Simulation summary

Task: estimate the rev-vdW-DF2 result for ordered Ba₀.₅Ca₀.₅AgSn in C2, monoclinic.
Answer: calculated band gap 0.0 eV

Task: estimate the HISS+SOC result for HW in P6₃/mmc, hexagonal ((0001) plane strained biaxially by -4.5%).
Answer: calculated band gap 0.0 eV

Task: estimate the DD-RSH-CAM result for O₃S in P2₁/c, monoclinic (shear strain of +1.5% between the [001] and [010] directions).
Answer: calculated band gap 10.9 eV

Task: estimate the DFT-HSE06 result for ordered AlP₀.₅As₀.₂₅Sb₀.₂₅ in Pmm2, orthorhombic (at a pressure of 1 GPa).
Answer: calculated band gap 1.1 eV

Q: What does GAM give for zircon-type ScVO4 in I41/amd?
A: The calculated band gap is 2.5 eV.
As measured, it has an optical gap of 3.49 eV (77 K, lowest band of the luminescence excitation spectrum).

Task: estimate the DFT-HSE06 result for rock-salt InN (remark: doubtful).
Answer: calculated band gap 1.1 eV
Experimentally, InN (wurtzite, P63mc) has a band gap of 0.69 eV (298 K).

Q: What does DFT-PBEsol give for TiZrGe2Si2 in F222?
A: The calculated band gap is 0.0 eV.

Q: What does DFT-HSE06 give for ScAlN2 in P3m1 (+1% biaxial strain in the (11-20) plane)?
A: The calculated band gap is 4.4 eV.

Task: estimate the DD-r2SCANH result for O₂Te in C2, monoclinic.
Answer: calculated band gap 4.4 eV
Measurements on O2Te (amorphous) find an optical gap of 3.79 eV (bulk glass).

Task: estimate the DFT-HSE06 result for Bi₂EuLi₃S₆ in C2/m, monoclinic (remark: doubtful).
Answer: calculated band gap 0.5 eV

Task: estimate the AM05 result for InVO4 in Cmcm.
Answer: calculated band gap 3.0 eV

Task: estimate the DD-PBE0 result for Au2In2SeS3 in Cm.
Answer: calculated band gap 3.1 eV

Q: What does rev-vdW-DF2 give for N₄Ta₃W in P-6m2, hexagonal?
A: The calculated band gap is 0.0 eV.

Task: estimate the DFT-PBEsol result for Ge₂ZnZr in P4/nmm, tetragonal.
Answer: calculated band gap 0.0 eV

Q: What does WC give for AlCrNiTi in F-43m, cubic (under uniaxial strain of +2.4% in the [001] direction)?
A: The calculated band gap is 0.0 eV.

Task: estimate the r2SCANh result for GaAl3P3Sb in Cm.
Answer: calculated band gap 1.1 eV